Computed values

HSE06 gives orthorhombic Ca2CdAs2 (No. 36) a theoretical Eg^dir of 1.55 eV, a ρ of 4.43 g/cm^3 and a formation energy ΔEcp relative to the most competing phases of -48 meV per atom. In the lab, it shows a band gap of 1.0 eV (UV/vis absorption). HSE06, of the electrons alone, at long wavelengths gives monoclinic Li3ClF6 (No. 12) a refractive index anisotropy (Δn) of 0.219 and an optical index n of 1.509. HSE06 predicts that MgMn2Bi2 (P-3m1) has a theoretical Eg^dir of 0.68 eV. r²SCAN gives ZrGe (Cmcm) a formation energy of -0.8 eV/atom. r²SCAN predicts that rhombohedral Li3TlTiSe4 (No. 160) has a ρ of 4.02 g/cm^3, a formation energy ΔEcp relative to the most competing phases of 21 meV per atom and an energy of cohesion of 3.62 eV/atom. PBE gives trigonal LiRhSeS (No. 156) a ρ of 5.34 g/cm^3, a formation energy ΔEcp relative to the most competing phases of 19 meV per atom and an energy of cohesion of 4.02 eV/atom. r²SCAN predicts that cubic Cu4H (No. 221) has a ρ of 8.72 g/cm^3, an energy of cohesion of 3.47 eV/atom and a DOS(EF) of 0.236 per eV per atom. HSE06, on the structure from r2SCAN predicts that scheelite SrWO4 (No. 88) has a HSE06 electronic dielectric constant of 3.23. PBEsol gives CsLaO2 (P63/mmc) a clamped-ion dielectric permittivity ε(∞) of 4.24, a min. optical phonon freq. (Γ point) of 33 cm⁻¹ and a highest zone-centre vibrational frequency including the LO shift of 443 cm⁻¹. r²SCAN gives hexagonal Li5(O2)F3 (No. 187) a ρ of 2.52 g/cm^3, a formation energy ΔEcp relative to the most competing phases of 43 meV per atom and an energy of cohesion of 4.08 eV/atom. r²SCAN gives rhombohedral Ca2Pd3Cd (No. 166) a formation energy of -0.7 eV/atom. r²SCAN gives KNa(NO2)2 (Fddd) a formation energy of -1.0 eV/atom.